DFT results

- LaCsSeTe [R3m]: DFT-HSE06 calculated smallest direct gap 2.882 eV, G_H 16.39 GPa, Hill-averaged Young's modulus 41.35 GPa, elastic constant C11 53.25 GPa, elastic constant C12 16.38 GPa, elastic constant C13 17.65 GPa
- La2Rh4FeSb3 [P-4m2], with the lattice vectors of La2Rh4FeAs3: DFT-HSE06 DOS near E_F (about ±0.2 eV) 0.357 states/eV per atom, spin polarisation in the vicinity of the Fermi level -31.46 %, largest single-site spin moment (m_max) 3.283 μB
- C8H7BrO2 [P-1]: r2SCAN+rVV10 calculated energy band gap 2.6 eV
- TaFe6Al [P4/mmm]: DFT-PBEsol volume 12 Å^3/atom
- C6H15N3O7 [P21], at 1 GPa: rVV10 unit-cell edge length a 7.380 Å, b-axis length 5.408 Å, unit-cell edge length c 12.69 Å, volumetric mass density 1.587 g/cm3, avg. NN distance r_NN 1.130 Å, shortest O–neighbor distance in the first coordination shell 1.093 Å [measured: C6H15N3O7 (P21): a = 7.851, b = 5.441, c = 12.806 Å (X-ray diffraction, on the paper's own axes)]
- rutile MoO2: DFT-r2SCAN unit-cell edge length a 4.635 Å, unit-cell edge length c 3.188 Å, volumetric mass density 6.204 g/cm3, avg. NN distance r_NN 1.998 Å, shortest Mo–neighbor distance in the first coordination shell 1.998 Å, longest Mo–X distance (X = first-shell neighbor) 2.044 Å [measured: a = 4.847, c = 2.814 Å (diffraction); MoO2 (rutile-type): density = 6.47 g/cm³]
- HfFe2Al [P4/mmm], P4/mmm-ordered, unlike-pair fraction 33%: DFT-PBEsol magnetization M 0.1 μB/atom
- Sc4GaN5 [I-4m2]: PET-OMAD-S+D3(BJ) (machine-learned potential) bulk modulus B_0 153 GPa
- Ta2SnO6 [C2/m], -2.4% biaxial strain in the (001) plane, other dimensions held: DFT-HSE06 calculated energy band gap 2.9 eV
- Zn9Ni2Au [P4/mmm]: r2SCAN-L DOS near E_F (about ±0.4 eV) 0.313 states/eV per atom
- LiCrTe2 [P-3m1], spins parallel: DFT-PBEsol unit-cell edge length a 3.987 Å, unit-cell edge length c 6.450 Å, volumetric mass density 5.877 g/cm3, avg. NN distance r_NN 2.767 Å [measured: LiCrTe2 (P-3m1): a = 3.967, c = 6.553 Å (4 K, time-of-flight neutron powder diffraction)]
- Ti2Se3 [R-3m], uniaxially strained by +2% along [11-20], zero transverse strain: BEEF-vdW DOS near E_F (about ±0.2 eV) 0.953 states/eV per atom, E_strained − E_unstrained 1.740 meV per atom, longitudinal stress in uniaxial tension (+) or compression (−) 1.736 GPa
- Ti3Pt2NiGe3 [P3m1]: DFT-PBEsol volume 16 Å^3/atom
- FeCr2S4 [Fd-3m], uniaxial strain ε = +1% along [001]: DFT-HSE06 largest single-site spin moment (m_max) 3.384 μB [measured: unstrained FeCr2S4 (Fd-3m): ordered moment = 3.69 μB (for Fe, 4 K, neutron powder diffraction)]
- InAsS3Se [P1], on the lattice of InPS3Se: mTASK electron effective mass m* 0.86 mₑ
- chalcopyrite CuGaS2: DFT-HSE06 calculated energy band gap 2.2 eV [measured: band gap = 2.4 eV (chalcopyrite)]